Computed values

Within DFT (PBEsol), Zn6SSe5 [R3] is found to have a lowest optical phonon at the zone centre (negative if imaginary) of 53.75 cm⁻¹, a mean electronic relative permittivity of 7.056 and a long-wavelength refractive index (mean over directions) of 2.656.
Cs2PdCl6 [Fm-3m, cubic] was studied in PET-OMAD-S (machine-learned potential) (remark: without LO-TO splitting), where its highest zone-center phonon equals 335 cm-1. Experiment gives Cs2PdCl6 (Fm-3m) a highest zone-centre phonon of 338 cm⁻¹ (powder, far-infrared ATR peak).